Q: What does HSE give for orthorhombic Ta4Ti4SiGe3 (Amm2, no. 38)?
A: The mean atomic volume is 16.8 Å3/atom.

Task: estimate the r²SCAN result for tetragonal In5ScN6 (P-4m2, no. 115).
Answer: mean atomic volume 15.5 Å3/atom

Q: What does mBEEF give for tetragonal Ca2SrNAs (P4/mmm, no. 123)?
A: The mean atomic volume is 23.5 Å3/atom.

Task: estimate the r²SCAN+D3(BJ) result for rhombohedral SbN9 (R-3, no. 148) (external pressure of 4 GPa).
Answer: mean atomic volume 12.5 Å3/atom

Task: estimate the LDA result for half-Heusler IrZrAs (F-43m, no. 216).
Answer: mean atomic volume 18.4 Å3/atom

Task: estimate the GGA-PBEsol result for tetragonal AlPtRh2 (P4/mmm, no. 123).
Answer: mean atomic volume 13.8 Å3/atom

Q: What does r²SCAN-L give for orthorhombic Pd2Ta (Cmcm, no. 63) (+1.6% biaxial strain parallel to (001))?
A: The mean atomic volume is 16.4 Å3/atom.
As measured, unstrained Pd2Ta (Immm) has a volume of 15.36 Å³/atom (diffraction).

Task: estimate the GGA-PBEsol result for tetragonal CdMg (P4/mmm, no. 123).
Answer: mean atomic volume 20.6 Å3/atom
Experiment gives CdMg (Pmma) a volume of 21.31 Å³/atom (diffraction).

Q: What does PET-MAD-S 1.6 (machine-learned potential) give for Nb3N (R-3c)?
A: The mean atomic volume is 15.0 Å3/atom.

Task: estimate the r²SCAN result for orthorhombic Al2CoY (Cmcm, no. 63).
Answer: mean atomic volume 17.6 Å3/atom

Q: What does GGA-PBEsol give for alpha-NaFeO2-type SrHfN2 (R-3m) (+2% biaxial strain in the (0001) plane)?
A: The mean atomic volume is 14.5 Å3/atom.

Task: estimate the PET-OMat-S (machine-learned potential) result for Mg2Cd5STe6 (R3m).
Answer: mean atomic volume 34.2 Å3/atom

Task: estimate the HSE result for tetragonal TaP (I4_1md, no. 109) (+0.8% biaxial strain parallel to (001)).
Answer: mean atomic volume 15.7 Å3/atom

Task: estimate the PBE0 result for B-Ta2O5.
Answer: mean atomic volume 12.0 Å3/atom
Measurements on Ta2O5 (Pmmm) find a volume of 12.73 Å³/atom (diffraction).

Task: estimate the LAK result for fct PtCo (-1.2% axial strain in the [110] direction).
Answer: mean atomic volume 14.1 Å3/atom
Experiment gives unstrained PtCo (P4/mmm) a volume of 13.34 Å³/atom (diffraction).

Q: What does r²SCAN give for Hf3InN4 (Pm-3m)?
A: The mean atomic volume is 11.9 Å3/atom.